First-principles data

Q: What does LDA give for a neutral vacancy on the barium sublattice (VBa) in Ba2AuInO4 (P4/mmm, No. 123) (32-atom cell) (remark: doubtful: the moment doesn't fit the electron count, so bands are partly filled on this k-mesh)?
A: The computed largest eigenvalue gap in the neighborhood of the Fermi level is 1.514 eV and the computed HOMO-LUMO gap is 0.000 eV.

Q: What does HSE12 give for a platinum-on-silver substitution (PtAg) (site 1 of 2) in Ag2SiS3 (Cc, No. 9) (1 in 12) (remark: doubtful)?
A: The computed largest eigenvalue gap in the neighborhood of the Fermi level is 1.637 eV.

Measurements on ScNbO4 (monoclinic wolframite-type, P2/c) find a band gap of 4.8 eV (powder, UV-vis diffuse reflectance).
Task: estimate the HSE06 result for scandium niobate (Pnc2, No. 30).
Answer: computed largest eigenvalue gap in the neighborhood of the Fermi level 5.019 eV and computed HOMO-LUMO gap 5.019 eV

Q: What does PBE0 give for a phosphorus-on-nitrogen substitution (PN) in In4NAs3 (P-4m2, No. 115) (1 in 4) (remark: doubtful: the k-mesh, or the interpolation on it, may be too coarse)?
A: The computed largest eigenvalue gap in the neighborhood of the Fermi level is 0.474 eV and the computed HOMO-LUMO gap is 0.474 eV.

Task: estimate the GGA-PBEsol result for neutral antisite radium on the hafnium sublattice (RaHf) in RaHfO3 (Pm-3m, No. 221) (35-atom cell).
Answer: computed largest eigenvalue gap in the neighborhood of the Fermi level 3.166 eV and computed HOMO-LUMO gap 0.000 eV

Q: What does HSE06 give for an iodine-on-chlorine substitution (ICl) (next to 5 Ag and 1 Na) in NaAg2Cl3 (I4/mmm, No. 139) (1 in 15)?
A: The computed largest eigenvalue gap in the neighborhood of the Fermi level is 2.653 eV and the computed HOMO-LUMO gap is 2.653 eV.

Q: What does r²SCAN+D3(BJ)-ATM give for Sb substituting for S (2-fold site) in NaBS2 (R-3c) (1 in 24)?
A: The computed largest eigenvalue gap in the neighborhood of the Fermi level is 1.594 eV and the computed HOMO-LUMO gap is 0.876 eV.

Task: estimate the PBE0 result for YSc2Al3N6 (P-3m1, No. 164).
Answer: computed largest eigenvalue gap in the neighborhood of the Fermi level 1.631 eV and computed HOMO-LUMO gap 1.631 eV

Task: estimate the HSE06 result for a neutral vacancy on the fluorine sublattice (VF) in NaAlAsO4F (C2/c, No. 15) (32-atom cell).
Answer: computed largest eigenvalue gap in the neighborhood of the Fermi level 3.524 eV, computed HOMO-LUMO gap 0.884 eV, total spin magnetic moment of the cell 1 μB and maximum atom-resolved spin moment 0.065 μB

Experimentally, BaTiO3 (P4mm) has a band gap of 3.3 eV (n-type).
Q: What does r²SCANh give for a germanium-on-oxygen substitution (GeO) (next to 1 Ti) in barium titanate (Pm, No. 6) (1 in 18)?
A: The computed largest eigenvalue gap in the neighborhood of the Fermi level is 1.582 eV and the computed HOMO-LUMO gap is 1.230 eV.

Experiment gives undoped Mg2SiO4 (forsterite, olivine, Pnma) a band gap of 8.8 eV (approximate).
Q: What does LAK give for a carbon-on-silicon substitution (CSi) in magnesium orthosilicate (P-3m1, No. 164) (1 in 4)?
A: The computed largest eigenvalue gap in the neighborhood of the Fermi level is 5.342 eV and the computed HOMO-LUMO gap is 5.342 eV.

Task: estimate the HSE06 result for Ag4SSe (P4mm, No. 99).
Answer: computed largest eigenvalue gap in the neighborhood of the Fermi level 1.732 eV and computed HOMO-LUMO gap 1.732 eV

In experiments on undoped BaSi2 (orthorhombic BaSi2 type, Pnma), the band gap is 1.3 eV (300 K, indirect).
Task: estimate the HSEsol result for Ru substituting for Si (site 2 of 3) in orthorhombic BaSi2 (Pnma) (1 in 16).
Answer: computed largest eigenvalue gap in the neighborhood of the Fermi level 0.290 eV and computed HOMO-LUMO gap 0.290 eV

Task: estimate the r²SCAN+rVV10 result for a neutral vacancy on the silver sublattice (VAg) in RbAgI2 (I-4m2, No. 119) (36-atom cell).
Answer: computed largest eigenvalue gap in the neighborhood of the Fermi level 2.891 eV and computed HOMO-LUMO gap 0.000 eV

Task: estimate the HSE06 result for a niobium-on-titanium substitution (NbTi) in Hf2TiGeO8 (Pmmm, No. 47) (1 in 4).
Answer: computed largest eigenvalue gap in the neighborhood of the Fermi level 2.927 eV, total spin magnetic moment of the cell 1 μB and maximum atom-resolved spin moment 0.611 μB

Q: What does HSE06 give for a silicon-on-phosphorus substitution (SiP) (site 1 of 5) in In3Ga5P8 (Amm2, No. 38) (1 in 16)?
A: The computed largest eigenvalue gap in the neighborhood of the Fermi level is 1.291 eV and the computed HOMO-LUMO gap is 0.000 eV.

Task: estimate the HSE06 result for an antimony-on-silicon substitution (SbSi) in CaZnSi2O6 clinopyroxene (1 in 8).
Answer: computed largest eigenvalue gap in the neighborhood of the Fermi level 2.303 eV, computed HOMO-LUMO gap 1.636 eV, total spin magnetic moment of the cell 1 μB and maximum atom-resolved spin moment 0.193 μB

Experimentally, undoped Sr2SnO4 (Cmce) has an optical gap of 4.6 eV (roughly, at an unstated temperature, by optical absorption).
Task: estimate the PBE0 result for a copper-on-tin substitution (CuSn) in strontium orthostannate (Cmce, No. 64) (1 in 4).
Answer: computed largest eigenvalue gap in the neighborhood of the Fermi level 2.589 eV, computed HOMO-LUMO gap 1.828 eV, total spin magnetic moment of the cell 1 μB and maximum atom-resolved spin moment 0.598 μB

Task: estimate the HSE06 result for a neutral vacancy on the strontium sublattice (VSr) (site 2 of 2) in Sr3Al2MoO9 (P-3m1, No. 164) (45-atom cell).
Answer: computed largest eigenvalue gap in the neighborhood of the Fermi level 2.124 eV, computed HOMO-LUMO gap 0.565 eV, total spin magnetic moment of the cell 2 μB and maximum atom-resolved spin moment 0.440 μB

Task: estimate the HSE06 result for a neutral vacancy on the selenium sublattice (VSe) in Pb4SeTe3 (C2/m, No. 12) (48-atom cell).
Answer: computed largest eigenvalue gap in the neighborhood of the Fermi level 0.922 eV and computed HOMO-LUMO gap 0.922 eV

When undoped CdO (rocksalt, Fm-3m) is measured, the band gap is 0.84 eV (300 K, indirect).
Task: estimate the HSE06 result for a neutral vacancy on the oxygen sublattice (VO) (site 2 of 2) in cadmium oxide (Pmmn, No. 59) (24-atom cell).
Answer: computed largest eigenvalue gap in the neighborhood of the Fermi level 0.668 eV and computed HOMO-LUMO gap 0.668 eV

Task: estimate the HSE12s result for MgCdZnSe3 (P3m1).
Answer: computed largest eigenvalue gap in the neighborhood of the Fermi level 2.210 eV and computed HOMO-LUMO gap 2.210 eV

Q: What does ωB97X give for K2CaSnO4 (P2/m, No. 10)?
A: The computed largest eigenvalue gap in the neighborhood of the Fermi level is 8.506 eV and the computed HOMO-LUMO gap is 8.506 eV.

In the lab, undoped LiNbO3 (trigonal, R3c) shows a band gap of 4.0 eV.
Q: What does HSE06 give for a silicon-on-lithium substitution (SiLi) in ferroelectric lithium niobate (25% Si)?
A: The computed largest eigenvalue gap in the neighborhood of the Fermi level is 3.337 eV, the computed HOMO-LUMO gap is 0.894 eV, the total spin magnetic moment of the cell is 3 μB and the maximum atom-resolved spin moment is 1.099 μB.

In experiments on AgAlS2 (I-42d), the band gap is 3.19 eV (the energy of the direct band-edge exciton, at 300 K, by thermoreflectance spectroscopy, on a single crystal).
Q: What does GGA-PBEsol give for a sodium-on-silver substitution (NaAg) in silver aluminum sulfide (P3m1, No. 156) (1 in 9)?
A: The computed largest eigenvalue gap in the neighborhood of the Fermi level is 1.773 eV and the computed HOMO-LUMO gap is 1.773 eV.

Q: What does r²SCAN give for Sr substituting for Ba in BaMnCO3F2 (P63/m) (1 in 6)?
A: The computed largest eigenvalue gap in the neighborhood of the Fermi level is 3.404 eV and the computed HOMO-LUMO gap is 3.404 eV.

Q: What does WC give for Zn substituting for Cu in Cu2InAlS4 (I-42m) (1 in 8)?
A: The computed largest eigenvalue gap in the neighborhood of the Fermi level is 0.524 eV and the computed HOMO-LUMO gap is 0.000 eV.

When MgGeO3 (Pbca) is measured, the optical gap is 5.68 eV (polycrystal, 295 K, diffuse reflectance).
Task: estimate the LDA result for clinopyroxene magnesium metagermanate (C2/c, No. 15).
Answer: computed largest eigenvalue gap in the neighborhood of the Fermi level 2.653 eV and computed HOMO-LUMO gap 2.653 eV

As measured, undoped CuAlCl4 (P-42c) has an optical gap of 4.39 eV (powder, diffuse reflectance).
Task: estimate the GGA-PBEsol result for Ti substituting for Al in CuAlCl4 (I-4) (1 in 5).
Answer: computed largest eigenvalue gap in the neighborhood of the Fermi level 1.495 eV and computed HOMO-LUMO gap 0.122 eV

Task: estimate the HSE06 result for Hg substituting for Zn (site 3 of 6) in Zn6SeTe5 (Cm) (1 in 18).
Answer: computed largest eigenvalue gap in the neighborhood of the Fermi level 1.776 eV and computed HOMO-LUMO gap 1.776 eV

Q: What does HISS give for Na6WP4 (P6_3mc, No. 186)?
A: The computed largest eigenvalue gap in the neighborhood of the Fermi level is 2.110 eV and the computed HOMO-LUMO gap is 2.110 eV.

Q: What does HSE06 give for a chlorine-on-oxygen substitution (ClO) (site 5 of 8) in Hf2SnGeO8 (Pm, No. 6) (1 in 16)?
A: The computed largest eigenvalue gap in the neighborhood of the Fermi level is 2.957 eV and the computed HOMO-LUMO gap is 0.000 eV.